DFT results

gamma-InSe (No. 160) by DD-RSH-CAM → computed smallest direct gap 1.501 eV; vs experiment: smallest direct gap 1.35 eV (rhombohedral)
trigonal TlAlPAs (No. 156), in the unit cell of InAlPAs by M06-2X → computed smallest direct gap 2.841 eV
tetragonal Ga2AlBN4 (No. 111), +0.75% isotropic strain within the (001) plane by HSE06 → computed smallest direct gap 4.236 eV
Sr2PbO4-type Cd2SnO4, uniaxial strain ∥ [001]: +0.75% by HSE06 → computed smallest direct gap 2.096 eV
orthorhombic ordered Sn0.25Ge0.75O2 (No. 65) by HSE06 → computed smallest direct gap 3.221 eV
GaBP2 (P3m1), +1.5% biaxial strain in the (0001) plane by HSE06 → computed smallest direct gap 1.095 eV, energy relative to the unstrained cell 5.739 meV/atom, mean in-plane stress, positive in tension 3.777 GPa
HfSnO4 (P21/m) by PBEsol → computed smallest direct gap 3.032 eV
rhombohedral CsSbSe2 (No. 160) by LDA → computed smallest direct gap 0.940 eV
rhombohedral Rb4AgH5 (No. 166) by HSE06 → computed smallest direct gap 2.601 eV, hole mass (harmonic mean over directions) 1.300 m_e
trigonal SrPbSO6 (No. 149) by WC → computed smallest direct gap 1.434 eV
monoclinic ordered MgHf0.5Zr0.5N2 (No. 10), +3.6% equibiaxial strain in (010), other strain components zero by MS1 → computed smallest direct gap 1.381 eV
cubic CoPSe (No. 198) by vdW-DF2 → computed smallest direct gap 1.034 eV
tetragonal B2GaAl2N5 (No. 119) by PBEsol → computed smallest direct gap 3.026 eV
rhombohedral Zr3N4 (No. 166), -1.6% isotropic strain within the (0001) plane by GW (G0W0@HSE06) → computed smallest direct gap 1.955 eV; vs experiment: unstrained Zr3N4 (cubic (c-Zr3N4), I-43d): band gap 1.6 eV
orthorhombic YAl3Si2O10 (No. 34) by r²SCAN0 → computed smallest direct gap 7.603 eV
CaF2 (Fm-3m), -1% uniaxial strain along [110] by HSE06 → computed smallest direct gap 9.724 eV; vs experiment: unstrained CaF2 (Fm-3m): smallest direct gap 12.1 eV (far-UV reflectance)